| formula | symmetry | system | expt. | method | remark | result |
|---|---|---|---|---|---|---|
| RbYIn2Br6 | R3 | - | - | SevenNet-0 (machine-learned potential) | - | elastic constant C44 3.87 GPa; Poisson's ratio (Hill average) 0.405; longitudinal speed of sound in a polycrystal 2.044 km/s; transverse speed of sound in a polycrystal 0.816 km/s; elastic Debye temperature 79.53 K |
| CF5NS2 | P-1 | - | - | r2SCAN+D3(BJ) | - | longest distance from N to its first shell of neighbours 1.218 Å |
| Ir3In | Pm-3m | - | - | HSE | without LO-TO splitting | highest zone-center phonon frequency 206 cm-1 |
| B2 CoHf | Pm-3m | - | - | HSE12 | - | calculated band gap 0.00 eV |
| Ca3CoC4 | C2/m | -0.5% biaxial strain in the (100) plane | - | HSE | - | density of states within about 0.2 eV of the Fermi level 0.212 states/eV per atom |
| CdScGaSe2Te2 | C2 | - | - | r2SCAN50+SOC | - | calculated band gap 4.50 eV |
| t-ZrO2 | - | -2% biaxial strain in the (100) plane | unstrained ZrO2 (tetragonal, P42/nmc): highest zone-centre phonon = 648 cm⁻¹ (powder, Raman spectroscopy) | GGA-PBEsol | without LO-TO splitting | highest zone-center phonon frequency 672 cm-1 |
| SeTe2 | P1 | - | - | SCAN+rVV10 | doubtful: the cells may differ in a second way, such as a distortion that only some of them made, so their differences needn't come from the stated change | calculated smallest direct gap 0.319 eV |
| KTlSeS | Ima2 | - | - | LDA | - | formation energy -0.71 eV/atom |
| NbOCl2Br | C2/m | - | - | HSE06+D3(BJ) | - | calculated smallest direct gap 3.211 eV |
| Na2BaSrP2 | P-4m2 | - | - | PET-OMAD-S (machine-learned potential) | - | lowest optical phonon at the zone centre (negative if imaginary) 59.85 cm⁻¹ |
| La2PdCuGe2 | P-6m2 | - | - | HSE | - | volume 22.8 Å³/atom |
| Ba2PtSe | P4/mmm | - | - | GGA-PBEsol | - | volume 33.1 Å³/atom |
| half-Heusler HfCoBi | - | - | - | N12 | doubtful | mean electron effective mass 1.38 m_e |
| Na2SnCl5F | Cm | - | - | r²SCAN | - | density 2.830 g/cm³; mean distance to the nearest neighbour 2.309 Å; lattice constant a 6.179 Å; lattice constant b 11.94 Å; lattice constant c 5.761 Å; β of the conventional cell 94.83 ° |
| WNi3MgZn | I4/mmm | - | - | LDA | - | density of states within about 0.4 eV of the Fermi level 0.540 states/eV per atom |
| AgErTe2 | R-3m | - | - | MACE-MPA-0 (machine-learned potential) | - | lowest optical phonon at the zone centre (negative if imaginary) 30.60 cm⁻¹ |
| Sc2Pd3Pt | R-3m | - | - | SevenNet-l3i5 (machine-learned potential) | - | bulk modulus 155 GPa |
| CdAl4As4Se | R3m | - | - | SCAN | doubtful: it includes the strain energy of another functional's geometry | formation energy -0.61 eV/atom |
| Ga7As6P | I-4m2 | - | - | GGA-PBEsol | - | calculated smallest direct gap 0.593 eV |
| MgY2 | P4/mmm | - | - | r²SCAN | - | density of states within about 0.4 eV of the Fermi level 1.235 states/eV per atom; highest zone-centre vibration of the computed cell 227.7 cm⁻¹ |
| SrZnO2 | R-3m | - | SrZnO2 (Pnma): volume = 13.90 Å³/atom (diffraction) | LDA+U | - | volume 17.5 Å³/atom |
| MAX-phase Ti2GaN | - | - | - | r2SCAN+SOC | - | formation energy -1.33 eV/atom |
| ScAg5Si | P4/mmm | - | - | r²SCAN | - | phonon-limited resistivity at 300 K 22.7 μΩ cm |